| formula | symmetry | system | method | volume per atom [Å3/atom] | experiment |
|---|---|---|---|---|---|
| Lu3ScHf2C4 | C2 | - | DFT-PBEsol | 15.9 | - |
| CH2As4 | Pm | - | rev-vdW-DF2 | 18.0 | - |
| Li2CuAs | P63/mmc | - | DFT (LDA) | 14.1 | - |
| Ca4SOF4 | C2/m | - | DFT (LDA) | 14.5 | - |
| RbGaH4 | F-43m | - | MACE-MPA-0 (machine-learned potential) | 18.5 | - |
| SbSI | P3m1 | - | r2SCAN+D3(BJ) | 30.8 | SbSI (Pnma): volume 29.73 Å³/atom (diffraction) |
| W2SeS2Te | Cm | +1% strain applied along the [001] axis | rVV10 | 21.5 | - |
| YInSe3 | Cm | - | rVV10 | 29.6 | - |
| MgIr2Ga | Fm-3m | - | MS-B86bl | 14.1 | - |
| TiMoCu | P4/nmm | under biaxial strain of -0.75% in the (100) plane | DFT-PBEsol | 14.1 | - |
| diamond cubic Sn | - | - | LAK | 38.0 | volume 34.19 Å³/atom (diffraction) |
| Au3TaSSe3 | R3m | - | r2SCAN+D3(BJ)-ATM | 26.9 | - |
| Sc2Ni2Si | Immm | under biaxial strain of -2.25% in the (001) plane | HSE12s | 14.9 | - |
| Na3SH | Pm-3m | - | DFT (LDA) | 16.0 | - |
| Hf2ZnN | P63/mmc | at 1.5 GPa | PET-OMat-S (machine-learned potential) | 15.6 | - |
| ilmenite LiNbO3 | - | - | vdW-DF3-opt1 | 11.0 | volume 11.26 Å³/atom (diffraction) |
| 2H-TaSe2 | P63/mmc | - | rVV10 | 23.1 | volume 21.58 Å³/atom (diffraction) |
| Si6CSn4Ge | P1 | - | DFT-PBEsol | 22.2 | - |
| Ga2BP3 | Imm2 | - | DFT (LDA) | 16.7 | - |
| W2GaC | P63/mmc | under 1.5 GPa | HSE12 | 13.0 | - |
| Pt3RhCu2Al6 | I4mm | - | DFT-PBEsol | 13.7 | - |
| Ir2Mg3 | P-3m1 | - | vdW-DF-C09 | 18.1 | - |
| Na4Au2PAs | Amm2 | - | PET-OMat-S (machine-learned potential) | 22.8 | - |
| CoGaSn | F-43m | - | DFT-PBEsol | 16.7 | - |